We ran DFT-HSE06 on ordered Al0.8Ga0.2N (Immm, no. 71) (-1.2% biaxial strain in the (001) plane) and found that its theoretical direct band gap is 4.795 eV. When Ba2SrPbSe4 (P2/m, no. 10) (+0.75% biaxial strain in the (001) plane) is calculated with B3PW91, the theoretical direct band gap is 3.352 eV. We ran DFT-r2SCAN on SrO2 (Cmcm) (on the lattice of CaO2) and found that its theoretical direct band gap is 3.526 eV. When ScHfSbO6 (P312, no. 149) is calculated with DD-r2SCANH+SOC, the theoretical direct band gap is 6.013 eV. We ran DFT-HSE06 on Sn3TeSe5 (R3, no. 146) (+1.5% biaxial strain in the (0001) plane, other dimensions held) and found that its theoretical direct band gap is 1.146 eV. When Ga8PAs5Sb2 (R3m, no. 160) is calculated with HSE12+SOC, the theoretical direct band gap is 0.377 eV. When Al3PAs2 (Imm2) (-3% biaxial strain in the (001) plane) is calculated with DFT-r2SCAN, the theoretical direct band gap is 1.866 eV. We ran r2SCAN+D3(BJ) on RbNa2SbO4 (I-42m) and found that its theoretical direct band gap is 3.460 eV. We ran DFT-HSE06 on CsMgAuTe2 (Cmme, no. 67) and found that its theoretical direct band gap is 3.144 eV. When Sn4SSeTe2 (R-3m, no. 166) (on the lattice of Pb4SSeTe2) is calculated with DFT-HSE06, the theoretical direct band gap is 0.283 eV. We ran DFT-HSE06 on Sc3In3Al2N8 (P2/m, no. 10) (-2% uniaxial strain along [010]) and found that its theoretical direct band gap is 3.421 eV. We ran r2SCANh on wurtzite lithium chloride and found that its theoretical direct band gap is 7.398 eV. Experiment gives LiCl (rock salt, Fm-3m) a band gap of 9.4 eV (mostly low-temperature values). We ran DFT-r2SCAN on Sn3GeSi6 (R3m) (+2.25% shear strain between [0001] and [11-20]) (remark: doubtful: the gap is so narrow that the bands may be crossed or inverted) and found that its theoretical direct band gap is 0.086 eV. We ran vdW-DF2 on Mg2Al2Te4Se (P-3m1, no. 164) (-1% uniaxial strain along [1-100]) and found that its theoretical direct band gap is 0.541 eV. When YBi3O4Se2 (Amm2, no. 38) (+1% biaxial strain in the (001) plane, other dimensions held) is calculated with HSE12s, the theoretical direct band gap is 2.569 eV. We ran GW (G₀W₀@HSE06) on ZnAl2SnO6 (R3, no. 146) and found that its theoretical direct band gap is 5.552 eV. We ran HISS on CaSnS2 (P4/mmm, no. 123) (on the lattice of CaSnSe2) and found that its theoretical direct band gap is 0.583 eV. We ran DFT-PBEsol on MgS (P63mc) (at 10 GPa) and found that its theoretical direct band gap is 3.980 eV. When Ag2CdSiSe3Te (Cm, no. 8) (-1.5% biaxial strain in the (100) plane) is calculated with DFT-r2SCAN, the theoretical direct band gap is 0.746 eV. When ordered MgBr0.5I1.5 (Pm, no. 6) (-1.5% uniaxial strain along [010]) is calculated with DD-r2SCANH, the theoretical direct band gap is 5.750 eV. When Ba2SnPbO6 (C2/m) (+2% uniaxial strain along [100]) is calculated with PBEsol+D3(BJ), the theoretical direct band gap is 0.531 eV. We ran DFT-r2SCAN on ordered Cd0.25Hg0.75S (P-43m, no. 215) (on the lattice of MgHg3S4) and found that its theoretical direct band gap is 0.257 eV. We ran evGW@r2SCAN on orthorhombic silver aluminum oxide (+3% uniaxial strain along [001]) and found that its theoretical direct band gap is 3.357 eV. When BaTiTa2O8 (P-3m1, no. 164) (on the lattice of BaTiV2O8) is calculated with DFT-r2SCAN, the theoretical direct band gap is 3.485 eV. When BaSrPBr (R3m, no. 160) is calculated with DFT-HSE06, the theoretical direct band gap is 2.399 eV. When 10H-silicon carbide (P3m1, no. 156) (+1% uniaxial strain along [0001]) is calculated with DFT-HSE06, the theoretical direct band gap is 4.143 eV. In experiments on unstrained SiC (cubic, F-43m), the smallest direct gap is 6.0 eV (300 K). We ran HSE12s on Y2O2ClI (P4mm, no. 99) (on the lattice of La2O2ClI) and found that its theoretical direct band gap is 4.595 eV. We ran RS-DDH on HfZr2GeO8 (P-42m, no. 111) and found that its theoretical direct band gap is 6.023 eV. When Mg2CuN2 (C2/m, no. 12) is calculated with DFT-PBEsol, the theoretical direct band gap is 0.451 eV. When zincblende magnesium selenide (F-43m, no. 216) (-2.25% biaxial strain in the (110) plane) is calculated with DFT-HSE06, the theoretical direct band gap is 3.610 eV. Experimentally, unstrained MgSe (zincblende, F-43m) has a band gap of 4.0 eV. We ran DFT-HSE06 on boron nitride (BN) (P-6m2, no. 187) and found that its theoretical direct band gap is 5.828 eV. In experiments on BN (hexagonal layered, P63/mmc), the smallest direct gap is 6.36 eV (film, 300 K, photocurrent excitation spectroscopy). We ran DFT-HSE06 on In5P4Sb (I-4) (on the lattice of In5As4Sb) and found that its theoretical direct band gap is 0.568 eV.